r²SCAN run on CsKMg2As2 [P4mm, #99] finished: computed minimum direct band gap = 1.605 eV
PBEsol run on In3Sb2 [P-3m1, #164] finished: formation enthalpy = 0.01 eV atom⁻¹
r2SCAN+SOC run on YMn2Si2 [Fmmm] finished: N(E) within ~0.4 eV of EF = 0.547 states/eV per atom, largest local magnetic moment (spin contribution) = 2.469 μ_B, largest magnitude of the atomic orbital moment μL = 0.011 μ_B [lab value: YMn2Si2 (I4/mmm): ordered moment 2.4 μB (for Mn, 80 K, neutron powder diffraction)]
r²SCAN run on Ca2MgN2 [Cc] finished: computed energy gap = 1.38 eV
HSE06 run on In2SeBr4 [I4/mmm, #139] finished: density = 4.101 g/cm^3, average nearest-neighbor distance = 2.846 Å, lattice parameter a = 7.630 Å, c = 8.739 Å, mean first-shell distance at the Br site = 2.595 Å
r²SCAN run on Cu4ZrS4 [I-42m, #121] finished: softest optical mode frequency at q = 0 (negative if unstable) = 59.21 cm⁻¹, ⟨ε∞⟩ = 8.101, isotropically averaged refractive index n(λ → ∞) = 2.846, extraordinary minus ordinary refractive index = -0.046
r2SCAN+rVV10 run on ScInS2 [P63/mmc, #194] finished: mean atomic volume = 22.2 Å3/atom
r²SCAN run on LaAl3 [R-3m] finished: density = 4.321 g/cm^3, average nearest-neighbor distance = 2.878 Å, lattice parameter a = 5.695 Å, c = 27.07 Å, closest interatomic contact involving aluminum = 2.728 Å [lab value: LaAl3 (P63/mmc): density 4.12 g/cm³ (X-ray density)]
BEEF-vdW run on MgBeCd4Se2Te4 [C2, #5], uniaxial strain ε = -1% along [010] finished: energy relative to the unstrained structure = 0.301 meV/atom, longitudinal stress in uniaxial tension (+) or compression (−) = -0.256 GPa
MACE-MPA-0 (machine-learned potential) run on ZrCo2P2 [P-3m1] finished: mean atomic volume = 14.1 Å3/atom
r2SCAN+D4 run on LiHS (lithium bisulfide) [Ama2, #40] finished: mean atomic volume = 15.5 Å3/atom [lab value: volume 15.90 Å³/atom (diffraction)]
r²SCAN run on Hf2ZrNbN4 [P3m1, #156] finished: 300 K lattice-scattering resistivity in the basal plane = 145.4 μΩ-cm, phonon-limited resistivity along the c axis at 300 K = 25.46 μΩ-cm, λ = 0.838, mean free path le of conduction electrons at 300 K = 3.338 nm
r²SCAN run on vacancy-ordered double perovskite Cs2ZrBr6 [Fm-3m] finished: mean atomic volume = 36.9 Å3/atom
PBEsol run on CaGeF6 [R-3, #148], using the SrGeF6 cell parameters finished: softest optical mode frequency at q = 0 (negative if unstable) = 33.03 cm⁻¹, ⟨ε∞⟩ = 1.923, isotropically averaged refractive index n(λ → ∞) = 1.387, extraordinary minus ordinary refractive index = 0.009
rev-vdW-DF2 run on BaSr3Cu4Sb4 [C2/m, #12] (remark: doubtful: it includes the strain energy of another functional's geometry) finished: excess enthalpy over a mechanical mixture of P63/mmc BaCuSb and P63/mmc SrCuSb = 5.144 meV/atom
PET-OMat-S (machine-learned potential) run on HfNiGe2 [P4/nmm, #129] (remark: without LO-TO splitting) finished: maximum zone-center phonon frequency (no LO-TO splitting) = 255 cm⁻¹
PBEsol run on Ta2NbTiN4 [Pmm2, #25] finished: computed energy gap = 0.00 eV
vdW-DF-C09 run on SrMg2H6 [P-31m], -1.5% biaxial strain in the (11-20) plane (remark: without LO-TO splitting) finished: maximum zone-center phonon frequency (no LO-TO splitting) = 1369 cm⁻¹
PBEsol run on Ni5Cd [P4/mmm, #123] finished: mean atomic volume = 11.7 Å3/atom
r²SCAN run on MoP [P-6m2], -3% biaxial strain in the (11-20) plane finished: strain along the (11-20) plane normal = 2.667 %
HISS run on CaMn2As2 [P-3m1, #164], +3% equibiaxial strain in (0001) (remark: not the ground state) finished: softest optical mode frequency at q = 0 (negative if unstable) = 93.15 cm⁻¹
HSE06@PBE run on InAsO4 (indium orthoarsenate) [I41/a, #88], using the BiAsO4 cell parameters finished: computed minimum direct band gap = 1.931 eV
r²SCAN run on Mg3BN3 (magnesium boronitride) [P4/mmm, #123], uniaxial strain ε = -2.4% along [110] finished: mean atomic volume = 10.5 Å3/atom [lab value: unstrained Mg3BN3 (P63/mmc): volume 12.46 Å³/atom (diffraction)]
TPSS run on WCu2 [I4/mmm, #139] finished: N(E) within ~0.2 eV of EF = 0.562 states/eV per atom, average band velocity magnitude at EF = 5.371 10⁵ m/s